Simulation summary

orthorhombic WCoSi [Cmcm] | r2SCAN+rVV10 | heat of formation -0.38 eV per atom
triclinic Mn₅Ge₃N₈ [P1] | r2SCAN meta-GGA | magnetic moment per atom 0.00 Bohr magnetons per atom
CuCo2FeS4 [C2] | r2SCAN meta-GGA | largest local moment 3.35 μB | magnetization 0.00 T
NbBr4 [C2/m] | DD-r2SCANH with spin-orbit coupling | theoretical bandgap energy 2.28 eV
monoclinic NaLiSb₄ [C2/m] | HSE06 hybrid DFT | theoretical minimum direct band gap 0.59 eV | theoretical band-gap energy (incl. SOC) 0.46 eV | ρ 4.75 g/cm^3 | signed distance to the hull of all other phases (positive above) 54 meV per atom
hexagonal sodium iodide [P6₃/mmc] | DFT (PBE) | ρ 2.94 g/cm^3 | signed distance to the hull of all other phases (positive above) 26 meV per atom | cohesive energy per atom 2.45 eV per atom [lab value: NaI (Fm-3m): density 3.67 g/cm³ (undoped), cohesive energy 507 kJ/mol]
orthorhombic Ce₃Co₅Ni [Imma] | DFT (PBE) | bulk elastic modulus 138 GPa
tetragonal PrPt₃B [P4mm] | DFT (PBE) | shear modulus 61 GPa | Young's modulus 162 GPa
monoclinic manganese telluride [Cm] | r2SCAN meta-GGA | heat of formation -0.52 eV per atom [lab value: MnTe (P63/mmc): formation enthalpy -26.6 kcal/mol, or -0.577 eV/atom (298 K, calorimetry)]
cubic LiMgF₃ [Im3̄] | r2SCAN meta-GGA | ρ 2.88 g/cm^3 | signed distance to the hull of all other phases (positive above) 71 meV per atom | cohesive energy per atom 4.68 eV per atom
tetragonal Rb₂MnF₅ [P4/mmm] | r2SCAN meta-GGA | theoretical bandgap energy 1.64 eV
CrF4 [I41md] | r2SCAN+U | magnetic moment per atom 0.00 Bohr magnetons per atom
tetragonal Li₂MnSi [P4/nmm] | r2SCAN meta-GGA | magnetic moment per atom 0.00 Bohr magnetons per atom
tetragonal Rb₂CuAuBr₆ [I4/mmm] | HSE06 hybrid DFT | theoretical bandgap energy 0.69 eV
wurtzite manganese selenide | PBEsol+DMFT at 600 K, paramagnetic | largest unscreened (instantaneous) local moment along one axis within DMFT 4.81 μB | maximum persistent local magnetic moment along one axis in the paramagnetic state (DMFT) 4.8 μB | paramagnetic DFT+DMFT gap 2.3 eV [lab value: MnSe (P63mc): band gap 3.5 eV (nanostructure, optical gap)]
tetragonal TlCl₂ [I4/mcm] | r2SCAN+rVV10 | atomic volume 30.4 Å3/atom
RbBi2F7 [C2/m] | an optimally tuned hybrid with spin-orbit coupling | theoretical bandgap energy 6.58 eV
RbCaBiF6 [P-6] | r2SCAN meta-GGA | ρ 5.72 g/cm^3 | cohesive energy per atom 4.39 eV per atom
NO2I [P4bm] | r2SCAN+D4 | magnetic moment per atom 0.00 Bohr magnetons per atom
Li4As2Se3 [P2/c] | HSE06 hybrid DFT | theoretical bandgap energy 2.31 eV
orthorhombic CaGa₂SiN₄ [Pmn2₁] | DFT (PBE) | magnetic moment per atom 0.00 Bohr magnetons per atom
triclinic Pb₂(PO₄)I [P1̄] | r2SCAN meta-GGA | heat of formation -1.83 eV per atom
tetragonal Zr₉Ni₁₁ [I4/m] | DFT (PBE) | magnetic moment per atom 0.00 Bohr magnetons per atom
monoclinic In₃GaS₄ [Cm] | r2SCAN meta-GGA | magnetic moment per atom 0.00 Bohr magnetons per atom
antiperovskite Co₃ZnN, double counting: fixed, kelvin: 600 | PBEsol+DMFT at 600 K with a fixed double counting, paramagnetic | paramagnetic DMFT band gap 0.0 eV | DFT+DMFT mass enhancement factor 2.2 | Sommerfeld constant per formula unit calculated within DMFT 39.4 mJ/(mol K²) | maximum persistent local magnetic moment along one axis in the paramagnetic state (DMFT) 0.6 μB | largest unscreened (instantaneous) local moment along one axis within DMFT 1.51 μB
KBiO2 [R-3m] | r2SCAN+rVV10 | magnetic moment per atom 0.00 Bohr magnetons per atom
monoclinic C₂H₂NI [C2/m] | r2SCAN+D4 | heat of formation 0.04 eV per atom
MgSn(BO3)2 [R-3] | r2SCAN meta-GGA | magnetic moment per atom 0.00 Bohr magnetons per atom
Gd2Pt2In [P4/mbm] | r2SCAN meta-GGA | ρ 12.12 g/cm^3 | signed distance to the hull of all other phases (positive above) 26 meV per atom | cohesive energy per atom 5.50 eV per atom | DOS at E_F 0.61 per eV per atom
rhombohedral Zn₂In₂S₅ [R3m] | r2SCAN+rVV10 | atomic volume 21.8 Å3/atom [lab value: volume 22.00 Å³/atom (diffraction)]
rhombohedral ZnCr₂F₁₂ [R3̄] | r2SCAN+U (remark: the magnetic order is undecided) | magnetic moment per atom 0.13 Bohr magnetons per atom
orthorhombic BiAlSe₃ [Ama2] | r2SCAN+rVV10 | ρ 5.38 g/cm^3 | signed distance to the hull of all other phases (positive above) 32 meV per atom | cohesive energy per atom 3.56 eV per atom